DFT results

Ni4CuIn5 (P3m1)
functional: r²SCAN
formation energy: 0.13 eV/atom

C6Cl8O4 (P-1), at 3 GPa
functional: r2SCAN+D3(BJ)
remark: doubtful
electron effective mass: 5.29 m_e

Rb2SeBr6 (Fm-3m), on the lattice of Rb2SeCl6
functional: r²SCAN
remark: doubtful
hole mass (harmonic mean over directions): 0.858 m_e

Fe5Si2Ge (I4/mmm)
functional: rMS-RPBEl
density of states within about 0.2 eV of the Fermi level: 0.384 states/eV per atom
spin polarisation near the Fermi level: 96.63 %
largest spin moment on one atom: 2.675 μB

Al3Sc2In2N7 (I4/mmm), -0.75% biaxial strain in the (001) plane
functional: LAK
computed smallest direct gap: 1.393 eV

LaZnGa (Imm2)
functional: DFT-LDA
density of states within about 0.2 eV of the Fermi level: 0.590 states/eV per atom

Pt7Al (Fm-3m), +1% uniaxial strain along [111]
functional: HSE
remark: doubtful: the average over energy may be far from the value at the Fermi level itself, and can even change the other way
density of states within about 0.2 eV of the Fermi level: 0.852 states/eV per atom

InCuSnS3 (Ama2)
functional: r²SCAN
formation energy: -0.47 eV/atom

WAlO4 (Cmmm), +0.75% uniaxial strain along [010]
functional: DFT-LDA
density of states within about 0.2 eV of the Fermi level: 0.220 states/eV per atom

Zr6C (P-31m)
functional: PET-OMAD-S (machine-learned potential)
bulk modulus: 92 GPa

Zr6GaP2 (P-62m), -1.5% biaxial strain in the (0001) plane
functional: r2SCAN+D3(BJ)-ATM+SOC
volume: 18.8 Å³/atom

ZrPtGe (Pnma)
functional: GGA-PBEsol
volume: 16.8 Å³/atom
lab value: volume = 16.91 Å³/atom (295 K, diffraction)

CrP2Se6 (R3)
functional: DFT-LDA
computed band gap: 0.00 eV

CaNb2In4 (I4/mmm)
functional: PET-OMat-S (machine-learned potential)
bulk modulus: 77 GPa

ordered In0.875Ga0.125P0.25As0.75 (Pmm2), +1% biaxial strain in the (001) plane
functional: r²SCAN
volume: 27.3 Å³/atom

Ni6Ag2SnPb11 (Pm)
functional: r2SCAN+rVV10
formation energy: 0.09 eV/atom